First-principles data

PBEsol run on shandite-type Pd₃Pb₂S₂, uniaxial strain ∥ [112̄0]: -2% finished: a = 5.952 Å, c-axis length = 13.88 Å, crystallographic density Dx = 9.472 g/cm^3, nearest-neighbor distance averaged over all atoms = 2.493 Å, minimum first-shell distance around Pd = 2.335 Å, longest Pd bond length in the first coordination shell = 2.339 Å; vs experiment: unstrained Pd3Pb2S2 (laflammeite, monoclinic): density = 9.41 g/cm³ (natural mineral, calculated from X-ray cell)
PBE run on Sr2ZnWO6 (space group P21/c) finished: a = 5.676 Å, b-axis length = 5.677 Å, c-axis length = 9.810 Å, crystallographic density Dx = 6.699 g/cm^3, nearest-neighbor distance averaged over all atoms = 2.077 Å, conventional-cell β = 125.3 deg; vs experiment: a = 5.632 Å (powder XRD, on the paper's own axes)